Calculated properties

Task: estimate the PET-OMat-S (machine-learned potential) result for tetragonal ordered Al2Sn0.5Si0.5Te [I-4, tetragonal] (remark: without LO-TO splitting).
Answer: highest zone-center phonon frequency 416 cm-1

Q: What does r²SCAN+D3(BJ) give for monoclinic C12H24MnN6O2S4 [P21/c, monoclinic] (remark: without LO-TO splitting)?
A: The highest zone-center phonon frequency is 3523 cm-1.

Task: estimate the PET-OMat-S (machine-learned potential) result for CrIrPd6 [P4/mmm] (remark: without LO-TO splitting).
Answer: highest zone-center phonon frequency 215 cm-1

Q: What does PET-OMAD-S (machine-learned potential) give for Ga3Al3P4As2 [P3m1] (remark: without LO-TO splitting)?
A: The highest zone-center phonon frequency is 448 cm-1.

Q: What does DFT (r2SCAN) give for rock salt CdO (+2.25% uniaxial strain along [001]) (remark: without LO-TO splitting)?
A: The highest zone-center phonon frequency is 290 cm-1.
Experimentally, unstrained CdO (rocksalt, Fm-3m) has a highest zone-centre phonon of 262 cm⁻¹ (infrared measurements).

Q: What does DFT (PBEsol) give for tetragonal Hg2Mg2Sr [I4/mmm, tetragonal] (remark: without LO-TO splitting)?
A: The highest zone-center phonon frequency is 240 cm-1.

Q: What does MACE-MPA-0 (machine-learned potential) give for tetragonal CoAg2SiTe4 [I-42m, tetragonal] (remark: without LO-TO splitting)?
A: The highest zone-center phonon frequency is 270 cm-1.

Task: estimate the PET-OMAD-S (machine-learned potential) result for Ca4ZnCu5In2 [Amm2] (remark: without LO-TO splitting).
Answer: highest zone-center phonon frequency 205 cm-1

Task: estimate the MACE-MPA-0 (machine-learned potential) result for tetragonal Mg4NaPAs2 [P4/mmm, tetragonal] (remark: without LO-TO splitting).
Answer: highest zone-center phonon frequency 291 cm-1

Q: What does DFT (PBEsol) give for tetragonal Fe2ThSi2 [I4/mmm, tetragonal] (remark: without LO-TO splitting)?
A: The highest zone-center phonon frequency is 427 cm-1.

Q: What does DFT (PBEsol) give for monoclinic CuZn2Y2 [C2/m, monoclinic] (remark: without LO-TO splitting)?
A: The highest zone-center phonon frequency is 209 cm-1.

Q: What does MACE-MPA-0 (machine-learned potential) give for trigonal CrNb3Hf2N6 [P3m1, trigonal] (remark: without LO-TO splitting)?
A: The highest zone-center phonon frequency is 487 cm-1.

Q: What does PET-OMAD-S (machine-learned potential) give for Na2MgSnSSe3 [Cm] (remark: without LO-TO splitting)?
A: The highest zone-center phonon frequency is 323 cm-1.

Task: estimate the PET-OMat-S (machine-learned potential) result for trigonal PbFe2Sr3O9 [P-3m1, trigonal] (remark: without LO-TO splitting).
Answer: highest zone-center phonon frequency 669 cm-1

Q: What does rVV10 give for trigonal Pt2SnS3Se3 [P3m1, trigonal] (remark: without LO-TO splitting)?
A: The highest zone-center phonon frequency is 300 cm-1.

Q: What does rVV10 give for Si2HCl5 [P21/c] (at 0.5 GPa) (remark: without LO-TO splitting)?
A: The highest zone-center phonon frequency is 2216 cm-1.

Q: What does DFT (PBEsol) give for Fe2CoGe [F-43m] (remark: without LO-TO splitting)?
A: The highest zone-center phonon frequency is 265 cm-1.

Task: estimate the SevenNet-0 (machine-learned potential) result for CaGe2S3 [P-3m1] (remark: without LO-TO splitting).
Answer: highest zone-center phonon frequency 255 cm-1

Task: estimate the MACE-MPA-0 (machine-learned potential) result for rhombohedral ZrMg2SiO6 [R3, rhombohedral] (remark: without LO-TO splitting).
Answer: highest zone-center phonon frequency 751 cm-1

Task: estimate the MEAM (force field) result for cubic FeMn2Cr [Fm-3m, cubic] (remark: without LO-TO splitting).
Answer: highest zone-center phonon frequency 219 cm-1

Task: estimate the DFT (PBEsol) result for orthorhombic Zr3GeAs [Cmcm, orthorhombic] (remark: without LO-TO splitting).
Answer: highest zone-center phonon frequency 351 cm-1

Q: What does PET-OMat-S (machine-learned potential) give for tetragonal Al5Fe3 [P4/mmm, tetragonal] (remark: without LO-TO splitting)?
A: The highest zone-center phonon frequency is 433 cm-1.

Task: estimate the PET-OMat-S (machine-learned potential) result for tetragonal NbZr2CrN4 [I-4m2, tetragonal] (remark: without LO-TO splitting).
Answer: highest zone-center phonon frequency 549 cm-1

Task: estimate the PET-OMat-S (machine-learned potential) result for Fe2Co2Cu5Au3 [Cm] (remark: without LO-TO splitting).
Answer: highest zone-center phonon frequency 256 cm-1

Task: estimate the hybrid DFT (HSE06) result for cubic Au7Nb [Fm-3m, cubic] (remark: without LO-TO splitting).
Answer: highest zone-center phonon frequency 152 cm-1

Task: estimate the MACE-MPA-0 (machine-learned potential) result for orthorhombic ordered KRbTe0.5Se0.5 [Imma, orthorhombic] (remark: without LO-TO splitting).
Answer: highest zone-center phonon frequency 129 cm-1

Q: What does DFT (PBEsol) give for rhombohedral LaCsS2 [R-3m, rhombohedral] (+1.6% biaxial strain in the (11-20) plane) (remark: without LO-TO splitting)?
A: The highest zone-center phonon frequency is 235 cm-1.

Task: estimate the SevenNet-l3i5 (machine-learned potential) result for orthorhombic ZnSiO3 [Cmcm, orthorhombic] (remark: without LO-TO splitting).
Answer: highest zone-center phonon frequency 724 cm-1

Q: What does DFT (PBEsol) give for matlockite-type BaFCl [P4/nmm, tetragonal] (on the lattice of BaFBr) (remark: without LO-TO splitting)?
A: The highest zone-center phonon frequency is 260 cm-1.

Q: What does DFT (PBEsol) give for trigonal ordered Hf0.5Ti2.5C2 [P3m1, trigonal] (remark: without LO-TO splitting)?
A: The highest zone-center phonon frequency is 666 cm-1.

Q: What does SG4 give for monoclinic ordered GeSe0.25Te0.75 [Cm, monoclinic] (remark: without LO-TO splitting)?
A: The highest zone-center phonon frequency is 180 cm-1.

Q: What does SevenNet-l3i5 (machine-learned potential) give for NiAg5 [Cmmm] (remark: without LO-TO splitting)?
A: The highest zone-center phonon frequency is 187 cm-1.